{"formula": "GaInO3", "sg": "C2/m, no. 12", "xc": "SevenNet-l3i5 (machine-learned potential)", "volume [Å³/atom]": 12, "observed": "GaInO3 (P63/mmc): volume = 11.42 Å³/atom (diffraction)"}
{"formula": "Au3BaGa4", "sg": "P4/mmm, no. 123", "xc": "GGA-PBE", "E_f [eV atom⁻¹]": -0.5}
{"formula": "Cu3MgPdV3", "sg": "P4mm, no. 99", "case": "at the lattice parameters of V3PdCu3Zn", "xc": "SCAN", "calculated band gap [eV]": 0.0}
{"formula": "Hg2Nb2O7", "sg": "Fd-3m", "case": "+1% biaxial strain in the (001) plane", "xc": "GGA-PBEsol", "remark": "without LO-TO splitting", "highest phonon wavenumber at q = 0 (without LO–TO splitting) [1/cm]": 861}
{"formula": "Cd3S5SeZn3", "sg": "P3m1, no. 156", "xc": "r²SCAN", "lattice parameter a [Å]": 4.003, "cell parameter along the c axis [Å]": 19.85, "D_calc [g/cc]": 4.657, "⟨d_NN⟩ [Å]": 2.428}
{"formula": "ordered Sn0.75Si0.25O2", "sg": "R-3, no. 148", "case": "(0001)-plane biaxial strain: -0.5%", "xc": "GGA-PBEsol", "average electron effective mass [m_0]": 0.18}
{"formula": "Ba2O6SnTi", "sg": "P4/mmm, no. 123", "case": "under 8 GPa", "xc": "GGA-PBE", "remark": "doubtful", "calculated band gap [eV]": 1.9}
{"formula": "As2Cu2Sr", "sg": "P-3m1, no. 164", "case": "(0001)-plane biaxial strain: +1.2%", "xc": "CHGNet 0.3.0 (machine-learned potential)", "E_strain [meV atom⁻¹]": 0.784, "half-trace of the in-plane stress tensor (compression negative) [GPa]": 0.489}
{"formula": "LaO4Ta", "sg": "P-4m2, no. 115", "case": "at the lattice parameters of LuTaO4", "xc": "MACE-MPA-0+D3(BJ) (machine-learned potential)", "remark": "without LO-TO splitting", "highest phonon wavenumber at q = 0 (without LO–TO splitting) [1/cm]": 771, "observed": "unstrained LaO4Ta (P21/c): highest zone-centre phonon = 832 cm⁻¹ (polycrystal, 97.5% dense, infrared reflectivity fit)"}
{"formula": "Sn3Ge3Si4", "sg": "Imm2", "xc": "GGA-PBE", "E_f [eV atom⁻¹]": 0.1}
{"formula": "bismuthinite (Bi2S3)", "case": "(001)-plane biaxial strain: -1.2%", "xc": "HSE", "calculated direct band gap [eV]": 2.067, "observed": "Bi2S3 (Pnma): smallest direct gap = 1.7 eV (electrodeposited film)"}
{"formula": "CuF2", "sg": "Pbca, no. 61", "case": "ε_[100] = -0.5%, uniaxial", "xc": "rVV10", "largest atomic spin magnetic moment [μ_B]": 0.642, "E_strain [meV atom⁻¹]": 0.084, "uniaxial tensile stress (negative in compression) [GPa]": -0.336, "observed": "unstrained CuF2 (monoclinic distorted rutile, P21/c): ordered moment = 0.75 μB (for Cu, neutron powder diffraction)"}
{"formula": "Cd2MgS3", "sg": "P6_3mc, no. 186", "case": "(10-10)-plane biaxial strain: -1%", "xc": "DFT-LDA", "calculated direct band gap [eV]": 1.298}
{"formula": "Bi3GeScSe7", "sg": "P3m1, no. 156", "case": "shear strain of +1.8% between the [0001] and [11-20] directions", "xc": "DFT-LDA", "E_strain [meV atom⁻¹]": 0.599, "τ [GPa]": 0.416}
{"formula": "AsGa3P2", "sg": "P3m1, no. 156", "xc": "DFT-LDA", "elastic-constant Debye temperature T_D [K]": 405.1}
{"formula": "Cr2CuO3", "sg": "C2/m, no. 12", "xc": "r²SCAN", "total magnetic moment per atom [μB per atom]": 0.2}